Computed values

Formula & Space group & Case & Functional & Remark & Result & observed \\
\hline
BiNiWO6 & C2/m & - & PBE+U & - & maximum local spin moment 1.750 Bohr magnetons & - \\
K3Ta2NbO9 & P4/mmm & under biaxial strain of +1% in the (110) plane & HSE06@PBE & - & calculated E_gap 3.45 eV & - \\
Ti2SnGeO8 & Cmm2 & lattice parameters set to Hf2SnGeO8 values & HSE06 & - & calculated minimum direct band gap 3.070 eV & - \\
rock-salt aluminum arsenide & - & - & PET-MAD-S 1.6 (machine-learned potential) & without LO-TO splitting & top zone-centre optical mode 192 cm⁻¹ & AlAs (zinc blende, F-43m): highest zone-centre phonon 363 cm⁻¹ (Raman) \\
orthorhombic barium titanate & - & under biaxial strain of -0.8% in the (001) plane & PBEsol & - & a-axis lattice constant 3.929 angstrom; unit-cell edge length b 5.638 angstrom; length of lattice vector c 5.731 angstrom; ρ 6.099 g cm⁻³; average distance from each atom to its closest neighbor 2.070 angstrom; minimum first-shell distance around Ti 1.867 angstrom & BaTiO3 (Amm2): a = 3.99, b = 5.669, c = 5.682 Å (diffraction, on the paper's own axes); unstrained BaTiO3 (phase not stated): density 5.9873 g/cm³ (powder, X-ray density, calcined at 900 C, X-ray diffraction) \\
Zr2NbHfSi4 & Pm & - & SCAN & - & formation energy per atom -0.82 eV/atom & - \\
Bi3PO7 & P-1 & on the lattice of Bi3SbO7 & HSE06@PBE & - & calculated E_gap 3.77 eV & - \\
Al5P3As2 & R3m & +2% strain applied along the [0001] axis & GFN1-xTB (tight binding) & - & atomic volume 21.7 Å3/atom & - \\
NaLi3Ta2Nb2O12 & Cm & - & PBE & - & a-axis lattice constant 13.47 angstrom; unit-cell edge length b 6.878 angstrom; length of lattice vector c 7.732 angstrom; ρ 4.319 g cm⁻³; average distance from each atom to its closest neighbor 1.915 angstrom; β angle of the conventional unit cell 122.8 deg & - \\
BaPbZr2O6 & P4/mmm & +1% biaxial strain in the (001) plane & LDA & doubtful & electron effective mass m* 0.52 m0 & - \\
CaY2CrO6 & R-3 & at p = 8 GPa & PBEsol & - & volume change -5.900 % & - \\
Ge4SSe2Te & C2/m & - & PET-OMAD-S (machine-learned potential) & - & compression modulus 62 GPa & - \\
In3BN4 & Pm & - & PBEsol & - & formation energy per atom -0.02 eV/atom & - \\
Pb3S2Se & P-3m1 & - & HSE06 & - & calculated minimum direct band gap 0.673 eV & - \\
InGa3Se4 & P3m1 & - & r²SCAN+D3(BJ) & - & harmonic mean of the directional hole effective masses 0.298 m0 & - \\
MgTiGeO5 & Amm2 & under biaxial strain of +1.2% in the (010) plane & PBEsol & doubtful & harmonic mean of the directional hole effective masses 1.135 m0 & - \\
InGaAl2O6 & R3 & -1.2% strain applied along the [0001] axis & PBEsol & - & E_strain 1.326 meV atom⁻¹; uniaxial normal stress (compression negative) -3.345 GPa & - \\
silicon carbide & P3m1 & at p = 1.5 GPa & HSE06@PBE & - & calculated minimum direct band gap 3.923 eV & SiC (cubic, F-43m) at ambient pressure: smallest direct gap 6.0 eV (300 K) \\
La2NiAlO6 & P4/mmm & - & PET-OMat-S (machine-learned potential) & - & compression modulus 172 GPa & - \\
NiAs-type titanium arsenide & - & under biaxial strain of -0.8% in the (0001) plane & LDA & - & average DOS within approximately ±0.2 eV of the Fermi level 0.804 states/eV per atom; Fermi-surface average of vF 3.022 10⁵ m/s; E_strain 1.139 meV atom⁻¹; direction-averaged in-plane stress σip (positive for tension) -1.025 GPa & - \\
SnSiO4 & P2 & - & PBE & - & ρ 3.679 g cm⁻³; average distance from each atom to its closest neighbor 1.724 angstrom; a-axis lattice constant 5.853 angstrom; unit-cell edge length b 5.144 angstrom; length of lattice vector c 9.484 angstrom; β angle of the conventional unit cell 91.58 deg & - \\
SnSi5 & P3m1 & - & LDA & - & compression modulus 81 GPa & - \\
Th2BiN2 & I4/mmm & - & PET-OMat-S (machine-learned potential) & - & softest optical mode frequency at q = 0 (negative if unstable) 54.36 cm⁻¹ & - \\
GaAlN2 & P4/mmm & -3% uniaxial strain along [001], other dimensions held & PET-OMAD-S (machine-learned potential) & - & E_strain 10.55 meV atom⁻¹; uniaxial normal stress (compression negative) -13.77 GPa & - \\
Cd5Sn & R32 & under biaxial strain of +2% in the (0001) plane & PBE & doubtful & E_strain 4.048 meV atom⁻¹ & - \\
MnCoNi6 & P4/mmm & - & PET-OMat-S (machine-learned potential) & without LO-TO splitting & top zone-centre optical mode 280 cm⁻¹ & - \\
Ag2TaNbO6 & R3 & under biaxial strain of +2.4% in the (0001) plane & HSE06@PBE & - & calculated minimum direct band gap 3.787 eV & - \\
Cd3SeTe2 & Imm2 & +1.5% (010) biaxial strain, out-of-plane dimension fixed & HSE06@PBE & - & calculated E_gap 1.15 eV & - \\
ZrHfC2 & Pmmn & lattice parameters set to ZrTiC2 values & r²SCAN & - & average distance from each atom to its closest neighbor 2.255 angstrom; ⟨d⟩ from the Hf site to its 6 NNs 2.260 angstrom & - \\
LiH2OCl & Cmcm & - & PBEsol & - & formation energy per atom -1.44 eV/atom & formation enthalpy -712.5 kJ/mol (powder, 298.15 K, National Bureau of Standards evaluation of thermochemical measurements) \\
TiSnS4 & P-3m1 & under biaxial strain of +0.8% in the (0001) plane & LDA & - & atomic volume 19.7 Å3/atom & - \\
TiMo & Cmmm & +1% strain applied along the [010] axis & SevenNet-l3i5 (machine-learned potential) & - & softest optical mode frequency at q = 0 (negative if unstable) 106.1 cm⁻¹ & - \\